Simulation summary

Compound & Space group & Case & Theory & Remark & Result & observed \\
\hline
amorphous InGaO_x (In/Ga = 1/1) & - & O atom (neighbours In at 2.14 Å (which has 6 O), In at 2.16 Å (4 O), In at 2.21 Å (5 O); 2.85 Å from the defect) at an O vacancy (charge +1; the missing O was bonded to 2 In and 1 Ga; nearest metals In at 2.1 Å, In at 2.3 Å, Ga at 3.3 Å, In at 3.4 Å and In at 3.6 Å) & r²SCAN & not checked against measurements; a learned potential made the glass; it may ionize in a larger cell; this form is never the stable one in HSE06 & isotropic component of the ¹⁷O hyperfine tensor -62.4 MHz; smallest-magnitude principal value of the ¹⁷O hyperfine tensor -53.1 MHz; ¹⁷O hyperfine tensor eigenvalue of second-largest magnitude -53.3 MHz; principal ¹⁷O hyperfine coupling constant of largest magnitude -80.7 MHz & - \\
the aqueous oxidation of the Ge-Si bond of GeH(GeH3)2-SiH3 (a cluster model of SiGe) by peracetic acid & - & 3 further explicit waters, etchant at 1 mol/L, one-step oxidation & r2SCAN-D4/SMD//B3LYP-D4 & this method missed its lab check; the change with temperature is unreliable; ωB97M-V's barriers for Ge and SiGe are far above those from measured etch rates & log10(k$_{Eyring}$/s⁻¹) per bond at 80 °C with 1 mol/L etchant 0.9 & - \\
a free-standing (111) film of 5 cation layers cut from monoclinic (P21/c) Hf0.5Zr0.5O2 & - & Hf and Zr in alternate planes, with 4 HF taken up on each face per 49 Å² cell & r2SCAN+rVV10 & not checked against measurements; sensitive to the arrangement of H & relative change in interlayer spacing from the bulk value for cation layers 1 and 2 (layer 1 at the face with the higher vacuum level) 0.2 %; relative change in interlayer spacing from the bulk value for cation layers 2 and 3 (layer 1 at the face with the higher vacuum level) 0.3 %; relative change in interlayer spacing from the bulk value for cation layers 3 and 4 (layer 1 at the face with the higher vacuum level) 0.3 %; relative change in interlayer spacing from the bulk value for cation layers 4 and 5 (layer 1 at the face with the higher vacuum level) 0.3 % & - \\
the reaction (CH3)2NNH2* → CH3N(CH2)NH2* + H* on W(110) & - & - & harmonic transition-state theory on r2SCAN+rVV10//rev-vdW-DF2 & the same calculation in rev-vdW-DF2 missed its lab check on barriers & log10 k$_{f}$(200 °C) in s⁻¹ 9.0; log10 k$_{f}$(300 °C) in s⁻¹ 9.6; log10 k$_{f}$(400 °C) in s⁻¹ 10.0; 300 °C reverse rate constant per site at unit coverages, log10(k/s⁻¹) -0.5; log10 of the probability of reaction per surface impingement from the gas at 300 °C 0.0 & - \\
ruthenium & P6$_{3}$/mmc, No. 194 & Cu impurity on the (0001) surface, close-packed A step with fourfold microfacet, stepped (01$\bar{1}$9) without reconstruction (A and B steps alternate, average terrace width 10.5 Å), substitutional Cu_Ru in the step-edge row, 8.1 Å of step per Cu & GGA-PBEsol & - & z − z(unrelaxed step edge) -0.07 Å; in-plane offset Δx from the unrelaxed step edge in the step-down direction -0.12 Å; shortest Cu-Ru interatomic distance 2.55 Å & - \\
gas-phase silyl group transfer between RhCl(PF3)2 and Si2H6 producing Rh(SiH3)(PF3)2 and SiH3Cl & - & - & PW6B95-D3(BJ)//ωB97X-D3(BJ) & not checked against measurements; a far lower saddle may exist & enthalpy of the singlet transition state for step 1 of 2 relative to the separated reactants at 298 K -89.1 kJ mol⁻¹ & - \\
monoclinic zirconia & P2$_{1}$/c, No. 14 & Zr self-interstitial, charge +3, spin 1/2, about C1 symmetry, nucleus: Zr with 7 O at 2.01 to 2.36 Å and 1 Zr at 2.57 Å, 2.57 Å from the atom with the most spin & HSE & hardly checked against measurements for such a metal; the orbital term is left out, and may be large; the isotropic part lacks core polarization & axial hyperfine parameter b of ⁹¹Zr (defined by A∥ = a + 2b) -17.0 MHz & - \\
gas-phase reaction HN(CH3)2 + SiH(NH2)3 → H2 + Si(NH2)3(N(CH3)2) & - & second reactant: a molecular model of a hydride on nitride; surface modeled: silicon nitride & ωB97X-D3(BJ) & - & H–N bond distance (reacting bond, first reactant) 1.01 Å; Mayer bond order of the reacting H-N bond in the first reactant 0.98; length of the silicon–hydrogen bond that reacts in the second reactant 1.49 Å; Si–H Mayer bond order in the second reactant (reacting bond) 0.95; net atomic charge of Si in the second reactant from Hirshfeld analysis 0.42 e & - \\
TiF2 adsorbed on Al-terminated Al3Ti(110) & - & - & RPBE//rev-vdW-DF2 & the same calculation in rev-vdW-DF2 missed its lab check & formation energy E$_{f}$ with respect to solid titanium and gaseous HF and H$_{2}$ -3.29 eV & - \\
4H-silicon carbide & - & B substituting for C, 4H polytype, charge +1, spin 1, on the quasi-cubic site of C, about Cs symmetry, nucleus: Si with 4 C at 1.88 to 1.90 Å, 4.77 Å from the atom with the most spin, mean of 2 alike & DD-PBE0 on HSE06 geometries & the ground state is unsure & net spin within the atom's Voronoi cell 0.013 electrons & - \\
H$_{3}$PO$_{4}$ + GeF$_{3}$(OSiH$_{3}$) → P(O)(OH)$_{2}$(OGeF$_{3}$) + SiH$_{3}$(OH) (in water) & - & un-ionized molecules at 1 M in pure water, without explicit solvation & PBE0-D3(BJ)/SMD//B3LYP-D4 & checked against only a few measurements & G(products) − G(reactants) at 25 °C 19.1 kJ mol⁻¹ & - \\
chlorine adatom on the bare monoclinic WO$_{3}$ (001) facet & - & 0.92 adsorbates per nm² & HSE06-D3//r2SCAN+rVV10 & not checked against measurements & adsorption energy, negative when adsorption is favourable -0.38 eV; binding energy relative to ½ Cl$_{2}$ (negative = more stable than ½ Cl$_{2}$) 0.93 eV & - \\
amorphous SiO2 with 4.1 OH per nm² & - & reaction O-H* + WCl5 → O-WCl4* + HCl at a full inhibitor layer of (dimethylamino)trimethylsilane (bound by SiMe3(NMe2) + H* → SiC3H9* + C2H7N; 2.8 per nm²), 1.45 nm² cell & r2SCAN+rVV10 & not checked against measurements; one patch of a glass that a learned potential made; the slab has a lower form & apparent activation energy relative to the separated reactants 1.60 eV; activation barrier from the adsorbed state 2.17 eV; shift of the transition-state energy by the inhibitor, inhibited less uninhibited surface, each at its best site 2.14 eV; ΔE$_{rxn}$ (separated reactants → adsorbed products) 1.01 eV; overall energy change of reaction from isolated reactants to isolated products 0.31 eV & - \\
reaction Ru(PF3)* → Ru* + PF3* on Ru/Si-terminated CsCl-type RuSi(110) & - & - & harmonic transition-state theory on rev-vdW-DF2 & this method missed its lab check on barriers; the saddle has no imaginary mode on a rigid slab; the surface itself rearranges; an earlier saddle may be higher & log10 k$_{f}$(200 °C) in s⁻¹ 1.3; log10 k$_{f}$(300 °C) in s⁻¹ 3.2; log10 k$_{f}$(400 °C) in s⁻¹ 4.5; 300 °C reverse rate constant per site at unit coverages, log10(k/s⁻¹) 4.2 & - \\
zinc-blende GaN co-doped with 4.17% Zn on the cation sublattice and 4.17% O on the anion sublattice & - & unstressed, disorder represented by a single Ga$_{46}$Zn$_{2}$N$_{46}$O$_{2}$ quasirandom cell & LDA & not checked against measurements & total energy relative to the wurtzite structure 10.3 meV per formula unit & - \\
amorphous phase of InGaZnO$_{4}$ (3 K/ps quench) & - & O atom (bonded to 1 In and 3 Zn; 2.63 Å from the defect) at interstitial H (charge -1; as H on metal; nearest metals Zn at 1.6 Å, In at 1.8 Å, In at 3.4 Å, In at 3.4 Å and Zn at 3.4 Å) & LAK on r2SCAN geometries & such values missed their lab check; a learned potential made the glass; usually not the lowest form at this charge; includes a lasting rearrangement of the glass & NQCC C_Q for ¹⁷O 1.35 MHz & - \\
ε-zirconium dihydride & I4/mmm, No. 139 & - & GGA-PBEsol & - & lattice constant a 3.514 Å; unit-cell parameter c 4.341 Å & a = 3.522, c = 4.449 Å (body-centred tetragonal, powder, X-ray diffraction) \\
CoSi2 & Fm-3m & fluorite-type structure, under a constant hydrostatic tension of 2 GPa, in tension along [111], other stresses relaxed, stress and strain counted from the hydrostatic state & GGA-PBEsol & - & true tensile stress σ at ε = 12.5% 16.3 GPa; true tensile stress σ at ε = 15% 20.5 GPa; true tensile stress σ at ε = 17.5% 24.1 GPa; true tensile stress σ at ε = 20% 27.1 GPa; true tensile stress σ at ε = 22.5% 29.5 GPa & - \\
Cl/Si(100)-(2×1) (1 ML, one Cl per dimer atom) & - & C atom (in C6H10; bonded to 2 C, and to Si of the surface) of reacted 3-hexyne (turned into C6H10Cl (with Cl from the slab, on Si)), adsorbate coverage of 0.85 per nm² & r2SCAN on r2SCAN+rVV10 geometries & other products may be lower & Bader effective charge of carbon in the ground state -0.49 e; Bader charge on C in the core-hole state, including the charge of the hole -1.46 e; increase in the adsorbate's Bader electron population with the core hole (an overestimate of the charge transfer) 0.46 & - \\
gaseous RuO(OH)2 & - & name: dihydroxooxoruthenium & PBE0-D3(BJ)//ωB97X-D3(BJ) & the singlet is spin-contaminated, so the true gap may differ much; a ground state's spin is unsure & ΔE$_{elec}$(singlet − triplet) 0.06 eV & - \\
103-degree asymmetric grain boundary joining (1 3 $\bar{3}$) and (2 0 $\bar{3}$) planes in TiSi$_{2}$ with the C54 structure & - & with a the shortest axis and c the longest & PBEsol + Landauer transport & the same calculation in r2SCAN missed its lab check on pure metals' clean boundaries; a form of nearly equal energy has another resistance & AR 1.44 fΩ m²; mean probability of electron backscattering at the interface 47.2 %; ballistic Landauer conductance per unit area 0.3278 ×10¹⁵ S/m² & - \\
H$_{2}$O$_{2}$-induced oxidation in water of the Ge–Si linkage in a Ge(SiH$_{3}$)(OH)$_{2}$–SiH$_{3}$ cluster representing SiGe & - & stepwise oxidative pathway, 1 M etchant, 4 added explicit waters & ωB97M-V/SMD//B3LYP-D4 & this method missed its lab check; the change with temperature is unreliable; ωB97M-V's barriers for Ge and SiGe are far above those from measured etch rates & Gibbs free energy of activation ΔG‡ at 80 °C for the greatest climb from the reactants or any previously reached minimum 103.2 kJ mol⁻¹; log10(k$_{Eyring}$/s⁻¹) per bond at 80 °C with 1 mol/L etchant -2.4 & - \\
wurtzite aluminum nitride & - & interstitial C, charge +1, spin 1/2, about Cs symmetry, nucleus: N with 4 Al at 1.85 to 1.91 Å, 3.68 Å from the atom with the most spin, mean of 2 alike & HSE & - & principal component of A(¹⁴N) with the smallest absolute value 3.48 MHz; nitrogen-14 hyperfine interaction tensor eigenvalue with the middle absolute value 3.51 MHz; largest-magnitude principal component of the nitrogen-14 hyperfine interaction 5.92 MHz; core polarisation term of the ¹⁴N isotropic HFCC -0.59 MHz & - \\
clean cobalt (0001) surface & - & ordered monolayer of the phosphonic acid C4H11O3P (R-PO(OH)2 → RPO3H* + ½ H2, R = butyl), 3.17 molecules per square nanometre, with 1 in the computational cell & optB88-vdW on rev-vdW-DF2 geometries & not checked against measurements; noisy by about 0.05 eV & Φ$_{bare}$ 5.23 eV & - \\